With PBE+U, we obtain for Fe$_2$V$_3$NiO$_8$ (space group Cm, No. 8) an a-axis lattice constant of 10.52 Å, a b lattice parameter of 6.035 Å, a c-axis lattice parameter of 6.002 Å and an angle β between the conventional lattice vectors a and c of 124.7 °.
With DFT-PBE, we obtain for Li2TaNbO6 (space group R-3) an a-axis lattice constant of 5.208 Å, a c-axis lattice parameter of 13.85 Å, a ρ$_{calc}$ of 5.875 g/cm3, an avg. NN distance r$_{NN}$ of 1.998 Å, a shortest center-to-vertex distance in the Ta coordination polyhedron of 1.999 Å and a longest Ta–neighbour distance in the first coordination sphere of 1.999 Å.
With DFT-PBEsol, we obtain for ordered Cd$_{0.5}$Hg$_{0.5}$Se (space group P3m1, No. 156) an a-axis lattice constant of 4.324 Å, a c-axis lattice parameter of 7.055 Å, a ρ$_{calc}$ of 6.847 g/cm3 and an avg. NN distance r$_{NN}$ of 2.642 Å.
Calculations on Ca2Ag3Ga3 (space group Pm) (+1.5% biaxial strain in the (010) plane) with DFT-PBE yield an a-axis lattice constant of 6.028 Å, a b lattice parameter of 4.433 Å, a c-axis lattice parameter of 7.212 Å, a ρ$_{calc}$ of 5.806 g/cm3, an avg. NN distance r$_{NN}$ of 2.884 Å and a shortest center-to-vertex distance in the Ca coordination polyhedron of 3.185 Å.
Calculations on Y2TaNbO8 (space group C2) (-2.4% uniaxial strain along [100]) with DFT-PBEsol yield an a-axis lattice constant of 6.792 Å, a b lattice parameter of 10.95 Å, a c-axis lattice parameter of 5.020 Å, a ρ$_{calc}$ of 6.698 g/cm3, an avg. NN distance r$_{NN}$ of 1.957 Å and a shortest center-to-vertex distance in the Nb coordination polyhedron of 1.848 Å.
With DFT-PBE, we obtain for HgZnTe2 (space group P3m1) an a-axis lattice constant of 4.525 Å, a c-axis lattice parameter of 7.471 Å, a ρ$_{calc}$ of 6.533 g/cm3, an avg. NN distance r$_{NN}$ of 2.737 Å, a shortest center-to-vertex distance in the Te coordination polyhedron of 2.684 Å and a longest Te–neighbour distance in the first coordination sphere of 2.854 Å.
With DFT (LDA), we obtain for WTiO$_4$ (space group Cmmm, No. 65) (uniaxial [001] strain of +2.25%) an a-axis lattice constant of 6.529 Å, a b lattice parameter of 6.739 Å, a c-axis lattice parameter of 2.878 Å, a ρ$_{calc}$ of 7.754 g/cm3, an avg. NN distance r$_{NN}$ of 1.954 Å and a shortest center-to-vertex distance in the W coordination polyhedron of 1.940 Å.
Calculations on FeCo$_3$Ni (space group Cm, No. 8) (-0.75% isotropic strain within the (001) plane) with DFT-PBEsol yield an a-axis lattice constant of 8.074 Å, a b lattice parameter of 2.435 Å, a c-axis lattice parameter of 6.049 Å, a ρ$_{calc}$ of 9.252 g/cm3, an avg. NN distance r$_{NN}$ of 2.428 Å and a shortest center-to-vertex distance in the Co coordination polyhedron of 2.421 Å.
Calculations on Ta$_2$W$_2$Mo (space group Fmm2, No. 42) (uniaxial [001] strain of -2.4%) with DFT-PBEsol yield an a-axis lattice constant of 3.205 Å, a b lattice parameter of 4.597 Å, a c-axis lattice parameter of 21.99 Å, a ρ$_{calc}$ of 16.92 g/cm3, an avg. NN distance r$_{NN}$ of 2.691 Å and a shortest center-to-vertex distance in the Ta coordination polyhedron of 2.715 Å.
With DFT-PBE, we obtain for ordered AlP$_{0.5}$As$_{0.5}$ (space group Cm, No. 8) (+0.8% isotropic strain within the (001) plane) an a-axis lattice constant of 6.938 Å, a b lattice parameter of 12.02 Å, a c-axis lattice parameter of 6.864 Å, a ρ$_{calc}$ of 2.954 g/cm3, an avg. NN distance r$_{NN}$ of 2.418 Å and a shortest center-to-vertex distance in the P coordination polyhedron of 2.394 Å.
Calculations on Cd$_7$SSe$_2$Te$_4$ (space group Cm, No. 8) with DFT-PBE yield an a-axis lattice constant of 32.38 Å, a b lattice parameter of 4.528 Å, a c-axis lattice parameter of 6.375 Å, a ρ$_{calc}$ of 5.389 g/cm3, an avg. NN distance r$_{NN}$ of 2.707 Å and an angle β between the conventional lattice vectors a and c of 101.3 °.
Experiment gives unstrained WC (P-6m2) a density of 15.7 g/cm³ (pore-free). Experiment gives unstrained WC (simple hexagonal, P-6m2) a = 2.906, c = 2.837 Å (298 K). With DFT-PBE, we obtain for hexagonal tungsten carbide (+3% isotropic strain within the (0001) plane) an a-axis lattice constant of 3.012 Å, a c-axis lattice parameter of 2.820 Å, a ρ$_{calc}$ of 14.68 g/cm3, an avg. NN distance r$_{NN}$ of 2.239 Å, a shortest center-to-vertex distance in the C coordination polyhedron of 2.239 Å and a longest C–neighbour distance in the first coordination sphere of 2.239 Å.
Calculations on AgCu$_2$Al (space group R$\bar{3}$m, No. 166) (at 8 GPa) with DFT-PBE yield an a-axis lattice constant of 4.215 Å, a c-axis lattice parameter of 20.72 Å, a ρ$_{calc}$ of 8.184 g/cm3, an avg. NN distance r$_{NN}$ of 2.509 Å, a shortest center-to-vertex distance in the Al coordination polyhedron of 2.551 Å and a longest Al–neighbour distance in the first coordination sphere of 2.879 Å.
When unstrained PbTiO3 (P4mm) is measured, the density is 7.96 g/cm³. When unstrained PbTiO3 (tetragonal perovskite, P4mm) is measured, a = 3.9 Å (ceramic, 300 K, powder XRD). Calculations on tetragonal lead titanium oxide (space group P4mm, No. 99) (-3% isotropic strain within the (001) plane) with DFT-PBEsol yield an a-axis lattice constant of 3.759 Å, a c-axis lattice parameter of 4.633 Å, a ρ$_{calc}$ of 7.688 g/cm3, an avg. NN distance r$_{NN}$ of 1.975 Å, a shortest center-to-vertex distance in the Pb coordination polyhedron of 2.469 Å and a longest Pb–neighbour distance in the first coordination sphere of 2.765 Å.
With DFT-PBEsol, we obtain for V$_3$Mn$_3$Sn$_2$ (space group Pm, No. 6) an a-axis lattice constant of 5.318 Å, a b lattice parameter of 4.262 Å, a c-axis lattice parameter of 5.411 Å, a ρ$_{calc}$ of 8.222 g/cm3, an avg. NN distance r$_{NN}$ of 2.418 Å and an angle β between the conventional lattice vectors a and c of 113.9 °.
With DFT-PBEsol, we obtain for a sheet of GeSe an a-axis lattice constant of 3.939 Å, a b lattice parameter of 4.057 Å, an avg. NN distance r$_{NN}$ of 2.508 Å, a thickness d from the bottommost to the topmost atom of 2.650 Å, a shortest center-to-vertex distance in the Ge coordination polyhedron of 2.508 Å and a longest Ge–neighbour distance in the first coordination sphere of 3.006 Å.